Computed values

DFT (r2SCAN) gives LaNi2Rh3 intermetallic (space group P6/mmm, No. 191) a V/N of 16.0 A^3/atom.

DFT (r2SCAN) gives yttrium indium nitride (Y4InN3) (space group P63/mmc, No. 194) a V/N of 17.9 A^3/atom.

DFT (r2SCAN) gives KPd4F12 (space group Im-3) a V/N of 14.7 A^3/atom.

DFT (r2SCAN) predicts that sodium uranium oxide (Na5UO5) (space group C2/m, No. 12) has a V/N of 14.2 A^3/atom.

r2SCAN+U gives calcium magnesium titanium oxide (CaMg3Ti4O12) (space group Im-3, No. 204) a V/N of 10.3 A^3/atom.

OFR2 predicts that Co (space group Im-3m, No. 229) has a V/N of 10.7 A^3/atom. Experimentally, Co (Fm-3m) has a volume of 11.13 Å³/atom (291 K, diffraction).

hybrid DFT (HSE06) gives calcium zinc telluride (CaZn3Te4) (space group I-42m, No. 121) a V/N of 32.6 A^3/atom.

DFT (r2SCAN) gives spinel CdO4Rh2 a V/N of 12.2 A^3/atom.

DFT (r2SCAN) predicts that GeMg2P4Si (space group I-4, No. 82) has a V/N of 21.4 A^3/atom.

DFT (r2SCAN) gives barium calcium tin nitride (Ba2CaSn2N2) (space group P21/m, No. 11) a V/N of 27.1 A^3/atom.

DFT (r2SCAN) predicts that Cu2HgSiSeS3 (space group Cm) has a V/N of 20.0 A^3/atom.

r2SCAN+D4 predicts that Ga(NH3)2F3 (space group C2/m) has a V/N of 8.0 A^3/atom.

DFT (r2SCAN) gives A15 AsV3 (space group Pm-3n, No. 223) a V/N of 13.0 A^3/atom.

r2SCANh predicts that orthorhombic CaTiO3 (space group Pnma) has a V/N of 11.1 A^3/atom. Experimentally, it has a volume of 11.18 Å³/atom (diffraction).

DFT (r2SCAN) predicts that thulium copper silicide (Tm3Cu4Si4) (space group Immm, No. 71) has a V/N of 16.1 A^3/atom.

r2SCAN+rVV10 predicts that HSbSr2 (space group P4/nmm, No. 129) has a V/N of 26.8 A^3/atom.

hybrid DFT (HSE06) gives rock salt PoSr a V/N of 40.2 A^3/atom. When it is measured, the volume is 39.23 Å³/atom (diffraction).

r2SCAN+rVV10 gives zirconium titanium oxide (Zr3TiO8) (space group Fmm2, No. 42) a V/N of 11.0 A^3/atom.

hybrid DFT (HSE06) gives GeLi4O4 (space group Cmcm, No. 63) a V/N of 9.5 A^3/atom. In experiments on GeLi4O4 (Cmcm), the volume is 9.60 Å³/atom (diffraction).

r2SCAN+U predicts that strontium nickel oxide (SrNi4O8) (space group R-3m, No. 166) has a V/N of 12.8 A^3/atom.

HSE06+D3 predicts that zinc titanium nitride (ZnTiN2) (space group Pna21, No. 33) has a V/N of 11.6 A^3/atom.

r2SCAN+U predicts that manganese vanadium oxide (MnVO4) (space group Pnma, No. 62) has a V/N of 12.1 A^3/atom.

DFT (r2SCAN) gives silver zinc gallium selenide (AgZn2GaSe4) (space group I-4, No. 82) a V/N of 23.8 A^3/atom.

DFT (r2SCAN) gives B2MgO5Sr (space group P21/c, No. 14) a V/N of 11.2 A^3/atom.

r2SCAN+rVV10 predicts that thallium indium gallium selenide (TlIn2GaSe4) (space group I222, No. 23) has a V/N of 26.6 A^3/atom.

DFT (r2SCAN) predicts that B8O (space group Cm, No. 8) has a V/N of 7.4 A^3/atom.

r2SCAN+rVV10 gives Ag4Se5Te (space group I4/m, No. 87) a V/N of 21.5 A^3/atom.

DFT (PBEsol) gives strontium rhodium phosphide (SrRh2P2) (space group I4/mmm, No. 139) a V/N of 17.8 A^3/atom.

DFT (r2SCAN) gives BaLa4Ag5 intermetallic (space group P4/mmm, No. 123) a V/N of 28.9 A^3/atom.

DFT (r2SCAN) predicts that antifluorite Be2C has a V/N of 6.7 A^3/atom. Experiment gives it a volume of 6.77 Å³/atom (diffraction).

r2SCAN+rVV10 predicts that Pt6Cu5Sn (space group Immm) has a V/N of 14.0 A^3/atom.

r2SCAN+rVV10 gives Ba3C4N8Na2 (space group P21/c, No. 14) a V/N of 15.2 A^3/atom.